DFT results

1. CdMgO$_{4}$Zn$_{2}$ (Amm2), ε_[010] = +1.6%, uniaxial: PET-OMat-S (machine-learned potential) V/N 14.1 Å³ per atom
2. Nb$_{2}$O$_{10}$TaV (Cm), external pressure of 10 GPa: r2SCAN V/N 11.7 Å³ per atom
3. Cl$_{2}$InN$_{2}$V (Cm), -1% (100) biaxial strain: PET-MAD-S 1.6+D3(BJ) (machine-learned potential) V/N 18.7 Å³ per atom
4. InPtY (P-62m): WC V/N 21.3 Å³ per atom
5. diamond (C), -1.5% (111) biaxial strain: PBE V/N 5.5 Å³ per atom [experimental value: unstrained C (Fd-3m): volume = 5.67 Å³/atom (303 K, diffraction)]
6. S$_{3}$SeW$_{2}$ (Cm), ε_[010] = -1%, uniaxial: PBE+D3(BJ) V/N 17.9 Å³ per atom
7. O$_{2}$Sn (P3$_{1}$21), external pressure of 5 GPa: PW91 V/N 14.3 Å³ per atom [experimental value: O2Sn (P42/mnm) at ambient pressure: volume = 11.92 Å³/atom (diffraction)]
8. NTa (P6$_{3}$mc): PBEsol V/N 12.8 Å³ per atom [experimental value: NTa (P6/mmm): volume = 11.31 Å³/atom (diffraction)]
9. CoNiSi4 (R-3m), +3% biaxial strain in the (0001) plane: PBEsol V/N 13.2 Å³ per atom
10. C$_{5}$Si$_{4}$Sn (I-4m2), +1.5% (001) biaxial strain: PBE V/N 11.8 Å³ per atom
11. Re$_{2}$SeTa$_{2}$Te$_{7}$ (P3m1), external pressure of 3 GPa: rVV10 V/N 25.2 Å³ per atom
12. Pb$_{3}$Y (Pm-3m): PBE V/N 29.2 Å³ per atom [experimental value: volume = 28.05 Å³/atom (diffraction)]
13. O$_{5}$Sb$_{2}$ (P2$_{1}$/c): r2SCAN V/N 11.4 Å³ per atom [experimental value: O5Sb2 (C2/c): volume = 11.37 Å³/atom (diffraction)]
14. Ge$_{3}$Pt$_{4}$Si (Pm): optB88-vdW V/N 17.0 Å³ per atom
15. As$_{2}$LiO$_{7}$Sc (C2): PBE V/N 13.0 Å³ per atom
16. As$_{3}$Ga$_{2}$PSb$_{2}$ (Pm): PET-OMat-S (machine-learned potential) V/N 28.2 Å³ per atom
17. Fe$_{2}$MnPd$_{9}$ (P4/mmm): MACE-MPA-0 (machine-learned potential) V/N 15.0 Å³ per atom
18. CsF (F-43m): PBE+SOC V/N 35.8 Å³ per atom [experimental value: CsF (Fm-3m): volume = 27.11 Å³/atom (diffraction)]
19. L1₀-ordered AgAu, -0.5% (100) biaxial strain: PBEsol V/N 16.8 Å³ per atom
20. Nb$_{2}$S$_{3}$Se (P3m1), external pressure of 1.5 GPa: PBE+D3(BJ) V/N 18.8 Å³ per atom
21. IrCo2NiAl4 (Pmmm), -0.75% biaxial strain in the (001) plane: MACE-MPA-0 (machine-learned potential) V/N 12.2 Å³ per atom
22. wurtzite CdTe (P63mc): PBE+D3 V/N 35.0 Å³ per atom [experimental value: CdTe (F-43m): volume = 34.01 Å³/atom (diffraction)]
23. AgTe3 (Im-3m), +1.5% uniaxial strain along [111]: MACE-MPA-0 (machine-learned potential) V/N 29.1 Å³ per atom [experimental value: unstrained AgTe3 (R3m): volume = 28.44 Å³/atom (diffraction)]
24. HfTi3Si4 (Pmc21): r2SCAN V/N 15.4 Å³ per atom